Computed values

GaSeCl (space group P21/m) | HSE06 | calculated band gap 3.1 eV
WOBr3 (space group P-1) | HSE06 | calculated band gap 1.0 eV
LiCu2Br3 (space group Imm2) | DD-r2SCANH with spin-orbit coupling | calculated band gap 3.9 eV
SrBe2As2 (space group P-3m1) | r2SCAN | calculated band gap 0.9 eV
Ac2CdO4 (space group I4/mmm) | r2SCAN | calculated band gap 0.4 eV
CsSbO3 (space group P21/m) | HSE06 | calculated band gap 4.2 eV
LiAgTe (space group P4/nmm) | HSE06 | calculated band gap 1.4 eV
CuTh2N3 (space group R-3m) | r2SCAN | calculated band gap 1.6 eV
CaCl2-type CaBr2 | r2SCAN | calculated band gap 5.2 eV
ZrSBr (space group Pmmn) | r2SCAN+rVV10 | calculated band gap 0.0 eV
PbNiF8 (space group R-3) | HSE06 | calculated band gap 3.3 eV
GaHfF7 (space group Cmme) | DD-r2SCANH with spin-orbit coupling | calculated band gap 11.8 eV
LiVO3 (space group R3c) | DD-r2SCANH | calculated band gap 4.2 eV [measured: LiVO3 (C2/c): band gap = 3.1 eV (powder, 295 K, diffuse reflectance)]
InAsTe3 (space group R3m) | r2SCAN+rVV10 | calculated band gap 0.2 eV
Cs2NaAsO4 (space group P21/m) | HSE06 | calculated band gap 5.6 eV
Cu3Ge (space group Pnma), ISPIN = 1 | r2SCAN | calculated band gap 0.0 eV